Formula & Symmetry & Case & measured & Method & Remark & Result \\
\hline
Ba2ZrNbO6 & P4/mmm & - & - & DFT (PBEsol) & - & density 6.506 g/cm³; mean distance to the nearest neighbour 2.223 Å; lattice constant a 4.134 Å; lattice constant c 8.286 Å; mean distance from the Nb site to its 4 nearest neighbours 2.044 Å \\
CoPtIr2Si4 & Pm & - & - & DFT (PBE) & - & density 11.06 g/cm³; mean distance to the nearest neighbour 2.371 Å; lattice constant a 5.423 Å; lattice constant b 3.383 Å; lattice constant c 6.142 Å; β of the conventional cell 90.11 ° \\
B2 HfCo & Pm-3m & - & a = 3.164 Å (diffraction) & DFT (PBE) & - & density 12.48 g/cm³; mean distance to the nearest neighbour 2.738 Å; lattice constant a 3.162 Å; mean distance from the Hf site to its 8 nearest neighbours 2.738 Å \\
CuPt-ordered GaAs0.5Sb0.5 & - & - & - & DFT (PBEsol) & - & density 5.452 g/cm³; mean distance to the nearest neighbour 2.503 Å; lattice constant a 4.166 Å; mean distance from the Ga site to its 4 nearest neighbours 2.554 Å \\
iron sesquioxide & R-3c & - & Fe2O3 (α (hematite), R-3c): density 5.26 g/cm³ & DFT-LDA & not the ground state & density 6.458 g/cm³; mean distance to the nearest neighbour 1.844 Å; lattice constant a 4.650 Å; lattice constant c 13.16 Å; mean distance from the Fe site to its 6 nearest neighbours 1.890 Å \\
Sr2Mn2O5 & P4/mmm & Cmmm starting structure & - & DFT (PBEsol) & not the ground state & density 5.531 g/cm³; mean distance to the nearest neighbour 2.053 Å; lattice constant a 5.431 Å; lattice constant c 3.716 Å; shortest distance from Mn to another atom 1.858 Å \\
Ga6Se5S & Cm & - & - & PBE+D3(BJ) & - & density 4.883 g/cm³; mean distance to the nearest neighbour 2.434 Å; lattice constant a 15.94 Å; lattice constant b 3.746 Å; lattice constant c 11.71 Å; β of the conventional cell 124.7 ° \\
KNaSe & F-43m & - & - & r2SCAN meta-GGA & - & density 2.407 g/cm³; mean distance to the nearest neighbour 3.162 Å; lattice constant a 7.301 Å; mean distance from the K site to its 4 nearest neighbours 3.162 Å \\